crystal, space group, case, theory, remark, result, measured
AlIn3P4, P-43m, -, r2SCANh, -, theoretical largest energy gap near the Fermi level 2.187 eV; theoretical HOMO-LUMO gap 2.187 eV, "AlIn3P4 (alloy, P63mc): band gap 2.05 eV (nanostructure, 300 K, cathodoluminescence)"
VO2 (vanadium dioxide), Pnma, -, GGA-PBEsol, "doubtful: the moment doesn't fit the electron count, so bands are partly filled on this k-mesh", theoretical largest energy gap near the Fermi level 1.463 eV; theoretical HOMO-LUMO gap 0.000 eV, VO2 (monoclinic): band gap 0.7 eV (semiconducting phase below 68 C)
GeSi13, P1, "B_Si center (site 2 of 13), 1/26 substitution", WC, -, theoretical largest energy gap near the Fermi level 0.312 eV; theoretical HOMO-LUMO gap 0.000 eV, -
Si7Ge, Cm, "V_Ge⁰ center, 32-atom host supercell", HSE06@PBE, "doubtful: the cell, or its vacuum, may be too small for this result", theoretical largest energy gap near the Fermi level 0.783 eV; theoretical HOMO-LUMO gap 0.783 eV, -
LiSbS3, R3c, "V_S⁰ center, 30-atom host supercell", GGA-PBE, -, theoretical largest energy gap near the Fermi level 0.236 eV; theoretical HOMO-LUMO gap 0.236 eV, -
SnSiO4, Cmmm, "+2% biaxial strain in the (001) plane, {001} in the parent tetragonal cell", DFT-LDA, -, theoretical largest energy gap near the Fermi level 1.773 eV; theoretical HOMO-LUMO gap 1.773 eV, -
Na3BN2, P21/c, -, TPSS, -, theoretical largest energy gap near the Fermi level 1.893 eV; theoretical HOMO-LUMO gap 1.893 eV, -
La2O3 (lanthanum oxide), C2/m, "La_i⁰ center, biaxial ε_∥ = -2.4% on (10-10), 30 atoms/cell", r²SCAN, -, theoretical largest energy gap near the Fermi level 3.118 eV; theoretical HOMO-LUMO gap 0.000 eV, undoped La2O3 (P-3m1): band gap 5.4 eV
Ba2ZrTiO6, Cm, "V_O⁰ center (next to 1 Ti), 30-atom host supercell", GGA-PBEsol, "doubtful: the moment doesn't fit the electron count, so bands are partly filled on this k-mesh", theoretical largest energy gap near the Fermi level 2.363 eV; theoretical HOMO-LUMO gap 0.000 eV, "undoped Ba2ZrTiO6 (alloy, Pm-3m): band gap 3.3 eV (diffuse reflectance)"
Al4P3As, I-42m, "Sn_As center, -0.5% biaxial strain in the (001) plane, 1/4 doping", HSE, -, theoretical largest energy gap near the Fermi level 0.436 eV; theoretical HOMO-LUMO gap 0.000 eV; maximum spin magnetic moment on a single atom 0.403 μB, -
GeTiO3, -, sheet, HSE, -, theoretical largest energy gap near the Fermi level 2.708 eV; theoretical HOMO-LUMO gap 2.708 eV, -
WMoSe4, P-6m2, "Bi_Mo center, 1/4 substitution", PBE+D3(BJ), -, theoretical largest energy gap near the Fermi level 0.376 eV; theoretical HOMO-LUMO gap 0.000 eV, "Mo0.5W0.5Se2 (monolayer, P63/mmc): optical gap 1.65 eV (monolayer, 12 K, photoluminescence)"
Y4MgZnS8, F-43m, "P_S center (next to 1 Zn), 12.5% P doping", r²SCAN, -, theoretical largest energy gap near the Fermi level 0.619 eV; theoretical HOMO-LUMO gap 0.000 eV, -
In3P2As, P3m1, -, HSE, -, theoretical largest energy gap near the Fermi level 0.967 eV; theoretical HOMO-LUMO gap 0.967 eV, -
SnGe2SiO8, Cmm2, "neutral O vacancy (next to 2 Ge and 1 Si), 24-atom cell", GGA-PBE, -, theoretical largest energy gap near the Fermi level 1.436 eV; theoretical HOMO-LUMO gap 1.436 eV, -
Li4NI, R-3m, "Ni_Li center (4-fold site), 6.25% Ni doping", HSE, doubtful, theoretical largest energy gap near the Fermi level 1.493 eV, -
ferroelectric lithium tantalate, R3c, -, HSE06@PBE, -, theoretical largest energy gap near the Fermi level 5.601 eV; theoretical HOMO-LUMO gap 5.601 eV, "band gap 4.8 eV (powder, UV-vis diffuse reflectance)"
KLiSnN2, P-4m2, -, B3LYP, -, theoretical largest energy gap near the Fermi level 1.937 eV; theoretical HOMO-LUMO gap 1.937 eV, -
CdHfO3 (cadmium hafnate), Cm, -, r2SCAN+D3(BJ), -, theoretical largest energy gap near the Fermi level 2.583 eV; theoretical HOMO-LUMO gap 2.583 eV, -
NbOI2 (niobium oxide diiodide), C2, "Ta_Nb center, 25% Ta doping", HSE06@PBE, -, theoretical largest energy gap near the Fermi level 1.551 eV; theoretical HOMO-LUMO gap 1.551 eV, "NbOI2 (C2): optical gap 1.74 eV (nanostructure, 100 nm, optical absorption)"
In3GaO6, R3, -, HSE06@PBE, -, theoretical largest energy gap near the Fermi level 2.598 eV; theoretical HOMO-LUMO gap 2.598 eV, -
Ga3ScAl2N6, P31m, -, HSE, -, theoretical largest energy gap near the Fermi level 3.889 eV; theoretical HOMO-LUMO gap 3.889 eV, -
La5LuO9, Cm, "N_O center (site 2 of 9), 11.1% N doping", GGA-PBEsol, -, theoretical largest energy gap near the Fermi level 2.711 eV; theoretical HOMO-LUMO gap 0.000 eV, -
InGa2Al3N6, P3m1, "Ge substituting for Ga (site 1 of 2), 1 in 6", AM05, -, theoretical largest energy gap near the Fermi level 0.454 eV; theoretical HOMO-LUMO gap 0.000 eV, -